| formula | symmetry | system | lab value | functional | volume [Å³/atom] |
|---|---|---|---|---|---|
| TiNb3Ru | R3m, No. 160 | - | - | DFT-HSE06 | 16 |
| arsenic pentaselenide | Fdd2, No. 43 | - | - | PET-OMat-S+D3(BJ) (machine-learned potential) | 35 |
| LaYCu2Ga2 | P-3m1, No. 164 | - | - | DFT-HSE06 | 21 |
| MgIr4Zn2Ga | P4/mmm | - | - | MACE-MPA-0 (machine-learned potential) | 14 |
| L12 CrPt3 | Pm-3m, No. 221 | - | volume = 14.52 Å³/atom (diffraction) | DFT-r2SCAN | 15 |
| LaAuSb2 | P4/nmm, No. 129 | - | volume = 25.66 Å³/atom (diffraction) | DFT-PBEsol | 25 |
| Se | Cmme | - | Se (P21/c): volume = 28.47 Å³/atom (173 K, diffraction) | HSE06+D3 | 31 |
| Ti4AuSiN2 | P-6m2 | - | - | DFT (LDA) | 12 |
| Ti3Ta3C4N2 | P4mm, No. 99 | - | - | PET-OMAD-S (machine-learned potential) | 10 |
| Mg2Cd3SeTe4 | R3m, No. 160 | ε_biax = +1.6% in the (10-10) plane | - | DFT-r2SCAN | 34 |
| WCoPt | Imm2, No. 44 | - | - | DFT-r2SCAN | 14 |
| Cu2HgSnSTe3 | Cm, No. 8 | - | - | HSEsol | 27 |
| Eu2Ag2Al | Immm | - | - | DFT-r2SCAN | 25 |
| AlInGa2P3As | Cm, No. 8 | - | - | HISS | 22 |
| YZrSb | I4/mmm, No. 139 | - | - | HSE12s | 25 |
| gallium(III) telluride | Imm2, No. 44 | - | - | MACE-MPA-0 (machine-learned potential) | 33 |
| Rb3YBr6 | R-3 | - | - | DFT-HSE06 | 42 |
| Cs2PbF6 | P-3m1, No. 164 | at 6 GPa | - | PBE0 | 17 |
| InAl4N3As2 | I-4m2, No. 119 | - | - | DFT (LDA) | 15 |
| LaCoH6 | R-3m | -1.5% biaxial strain in the (0001) plane | - | DFT-PBEsol | 8 |
| Be2Ge2PBiAs2 | C2, No. 5 | - | - | DFT-HSE06 | 21 |
| MgCd4Se5 | R3m, No. 160 | ε_biax = -1.2% in the (0001) plane | - | DFT-r2SCAN | 28 |
| LiRhS2 | P-3m1, No. 164 | - | - | PET-OMat-S (machine-learned potential) | 16 |
| WInO4 | Cmmm, No. 65 | ε_biax = +3% in the (001) plane | - | DFT-r2SCAN | 12 |
| Sc2ZnIn | Fm-3m | - | - | rVV10 | 21 |
| niobium disilicide | Cmcm, No. 63 | ε_biax = -1.2% in the (001) plane | unstrained NbSi2 (P6222): volume = 14.60 Å³/atom (diffraction) | MACE-MPA-0 (machine-learned potential) | 15 |
| Sc2S3 | R-3 | at 1 GPa | - | r2SCAN+D3(BJ) | 21 |
| carbon ditelluride | Pa-3, No. 205 | at 6 GPa | - | HSE06+D3(BJ) | 24 |
| ScSbO4 | I41/a, No. 88 | - | - | r2SCAN+D3(BJ) | 11 |
| Zr3PdCu2Al3 | P-62m, No. 189 | - | - | rMS-RPBEl | 17 |
| TiVTaS6 | P3m1 | - | - | r2SCAN+D3(BJ) | 19 |
| BaFBr | Pnma | - | BaFBr (P4/nmm): volume = 25.20 Å³/atom (diffraction) | AM05 | 32 |